Formula, Symmetry, Case, Functional, Computed minimum direct energy gap [eV], experimental value
zinc blende ZnS, #216, at 4.5 GPa, GW (G₀W₀@PBE), 3.612, "ZnS (β, F-43m) at ambient pressure: band gap = 3.6 eV (0 K)"
InN, -, -, HSE, 0.721, "band gap = 0.7 eV (wurtzite, 298 K, approximate)"
rock salt CaTe, -, at 0.5 GPa, GW (G₀W₀@PBE), 3.938, -
BaAlGeH, #156, -1.6% uniaxial strain along [0001], PBE0@PBE, 2.096, -
zinc blende BAs, -, +1.6% uniaxial strain along [001], GW (G₀W₀@PBE), 4.000, "unstrained BAs (F-43m): smallest direct gap = 4.12 eV (298 K, ellipsometry)"
rock salt SrS, -, +3% shear strain between [001] and [110], GW (G₀W₀@PBE), 4.332, "unstrained SrS (NaCl type, Fm-3m): smallest direct gap = 4.83 eV (single crystal, 2 K, direct gap at X point)"
Ga2AlAs3, #119, +0.75% uniaxial strain along [100], PBE0, 2.210, -
K2PdBr4, P4/mmm, -, WC, 1.197, "optical gap = 1.82 eV (single crystal, 8 K, optical absorption)"
antifluorite Li2O, -, -, r²SCAN, 6.464, -
wurtzite AlN, P63mc, -1.5% biaxial strain in the (0001) plane, AM05, 4.561, "unstrained AlN (wurtzite, P63mc): band gap = 6.2 eV (298 K)"
antifluorite Rb2S, Fm-3m, -, GW (G₀W₀@PBE), 4.025, -
2H-SiC, -, at 20 GPa, GW (G₀W₀@PBE), 5.191, "SiC (cubic, F-43m) at ambient pressure: smallest direct gap = 6.0 eV (300 K)"
rutile GeO2, #136, +1.5% biaxial strain in the (100) plane, PBE0@PBE, 3.881, "unstrained GeO2 (rutile, P42/mnm): band gap = 4.68 eV (10 K, optical absorption)"
B2NP, P3m1, "+2.4% uniaxial strain along [1-100], other dimensions held", r²SCAN, 0.837, -
CdTe, -, -, HSEsol, 1.434, band gap = 1.5 eV (bulk)
double perovskite Ba2MgWO6, Fm-3m, -, HSE06@PBE, 4.770, -
antifluorite Rb2Te, -, -, GW (G₀W₀@PBE), 3.631, -
B2AsSb, #160, at 8 GPa, LDA, 1.884, -
AgAlO2, #194, at 2 GPa, GGA-PBEsol, 2.689, -
B1 RbH, -, -, GGA-PBEsol, 2.691, "optical gap = 4.91 eV (at an unstated temperature, by optical transmission)"
CdMgSe2, #160, -, HSE, 2.344, -
Al2BAs3, P3m1, -, GW (G₀W₀@PBE), 1.047, -
2H-SnS2, #164, -, HSE06@PBE, 2.574, "smallest direct gap = 2.88 eV (CdI2 type (C6), direct transition, optical absorption)"
InGaN2, P-4m2, -, GW (G₀W₀@PBE), 0.895, "In0.5Ga0.5N (alloy, wurtzite, P63mc): band gap = 1.75 eV (film, 295 K, optical absorption)"